Calculated properties

Q: What does r2SCAN+rVV10 give for Y2ZnMn2N4 in P3m1?
A: The density is 5.74 g/cm³, the energy above competing phases is 214 meV/atom and the cohesive energy is 5.04 eV/atom.

Task: estimate the r2SCAN+rVV10 result for Cl8Cr2Se in C2/m.
Answer: calculated least direct gap 1.67 eV

Q: What does r2SCAN+U give for LiNbO3-type FeO3Sc in R3c?
A: The largest atomic moment is 3.91 μB, the magnetisation is 0.00 T and the lead of parallel spins over the best other order is -164.7 meV per magnetic atom.
Measurements on FeO3Sc (R3c) find an ordered moment of 3.71 μB (for Fe, roughly, at 5 K).

Task: estimate the GGA-PBE result for SnTi2 in I4/mmm.
Answer: formation energy -0.3 eV/atom

Q: What does GGA-PBE give for ILa2Os2 in P63/mmc?
A: The volume is 29 Å³/atom.

Q: What does r2SCAN+U give for F8Mn3V in Cmmm?
A: The formation energy is -3.0 eV/atom.

Task: estimate the GGA-PBE result for B2Ir5VZr2 in P4/mbm.
Answer: volume 14 Å³/atom

Task: estimate the GGA-PBE result for ITl in Cmcm.
Answer: volume 42 Å³/atom
Measurements on it find a volume of 38.86 Å³/atom (diffraction).

Q: What does r²SCAN give for Ca3In3IrPd2 in P-62m (spin-restricted)?
A: The bulk modulus is 76 GPa.

Q: What does r²SCAN give for CdMn2O4 in I41/amd?
A: The formation energy is -1.9 eV/atom.

Task: estimate the r²SCAN result for CrInSe2 in P63/mmc.
Answer: calculated band gap 0.0 eV

Task: estimate the GGA-PBE result for rhombohedral Fe17Gd2 in R-3m.
Answer: net magnetic moment 1.3 μB/atom
As measured, it has a saturation moment per atom of 1.21 μB (Th2Zn17 type, 4.2 K).

Q: What does r²SCAN give for BaPbTi2O6 in I4mm?
A: The density is 6.83 g/cm³, the energy above competing phases is 5 meV/atom and the cohesive energy is 6.10 eV/atom.

Q: What does r²SCAN give for Be3GdNi2 in P6/mmm?
A: The volume is 12 Å³/atom.

Task: estimate the DFT (HSE06) result for CrNaO2 in I-4 (start: HSE06).
Answer: band gap of the HSE06 run from which G0W0 starts 2.29 eV

Q: What does HSE give for calomel (ClHg)?
A: The calculated least direct gap is 3.93 eV.

Task: estimate the diffusion Monte Carlo on cohesion (with LDA's fixed nodes, against r2SCAN+rVV10) result for Cl in Cmce.
Answer: correction by diffusion Monte Carlo to the cohesive energy -0.09 eV per atom

Q: What does r2SCAN+D4 give for AlCu2 in R3m?
A: The volume is 12 Å³/atom.

Q: What does r2SCAN+rVV10 give for MoO3 in P21/m (no spin)?
A: The formation energy is -2.0 eV/atom.
As measured, MoO3 (molybdite, Pnma) has a formation enthalpy of -745.2 kJ/mol, or -1.931 eV/atom (298 K).

Task: estimate the r2SCAN+rVV10 result for NaRbSe3 in Cmc21 (spin-restricted).
Answer: calculated band gap 1.2 eV

Task: estimate the r²SCAN result for Al2As2Cs2O7 in P-3m1.
Answer: net magnetic moment 0.0 μB/atom

Q: What does r²SCAN give for As2CuMn2Na in P4/nmm?
A: The formation energy is -0.4 eV/atom.

Task: estimate the r²SCAN result for EuFN3 in Cmcm.
Answer: density 4.36 g/cm³, energy above competing phases 174 meV/atom and cohesive energy 4.79 eV/atom

Q: What does r2SCAN+rVV10 give for ordered Cs0.8K0.2Br in Amm2?
A: The density is 4.23 g/cm³ and the cohesive energy is 3.17 eV/atom.